Bi4Ge3O12 (I4/mmm)
functional: HSE06+D3(BJ)
calculated band gap: 2.53 eV
experiment: Bi4Ge3O12 (eulytite, I-43d): band gap 4.1 eV (298 K, approximate value)

Cu₂HgHfS₃Se (Cm)
functional: LDA
calculated band gap: 0.48 eV

Sn₂Ge₄SeTe₅ (C2/m)
functional: r²SCAN
calculated band gap: 0.00 eV

Zr₃S₄Te₂ (P3m1), at 4.5 GPa
functional: HSE06+D3(BJ)
calculated band gap: 0.00 eV

La₂Au₆In (Fm-3m)
functional: HSE06
calculated band gap: 0.00 eV

thortveitite-type Mn₂V₂O₇, -1.6% biaxial strain in the (001) plane
functional: HSE06
calculated band gap: 2.49 eV
experiment: unstrained Mn2V2O7 (beta, monoclinic thortveitite-like, C2/m): band gap 1.75 eV (powder, UV-vis diffuse reflectance)

Rb3RhO4 (I4/mmm)
functional: revTPSS
calculated band gap: 0.00 eV

AuIn₄P₂ (C2/m), on the lattice of AuSn4P2
functional: HSE06
calculated band gap: 0.00 eV

C₂H₇N₃S₂ (P-1), at 2 GPa
functional: DD-r2SCANH
calculated band gap: 3.10 eV

TiNiCu₂ (P2₁/m), +1% biaxial strain in the (001) plane, other dimensions held
functional: HSE06
calculated band gap: 0.00 eV

CrGa₂ (P6/mmm)
functional: r²SCAN
calculated band gap: 0.00 eV

Hf₈Co₄As₃P (Cm)
functional: r2SCAN+rVV10
calculated band gap: 0.00 eV

Hf₃Zr₆Ti₃Fe₂Se₄ (P31m), at 6 GPa
functional: r2SCAN+rVV10
calculated band gap: 0.00 eV

C₁₂H₄F₄Cl₂O₂ (P-1), at 1 GPa
functional: HSE06+D3(BJ)
calculated band gap: 2.17 eV

chalcopyrite CdGeP2 (I-42d), +1.6% biaxial strain in the (110) plane
functional: HLE17
calculated band gap: 0.99 eV
experiment: unstrained CdGeP2 (chalcopyrite, I-42d): band gap 1.8 eV (298 K)

MgCdSSe (R3m), on the lattice of MgZnSSe
functional: HSE06
calculated band gap: 2.44 eV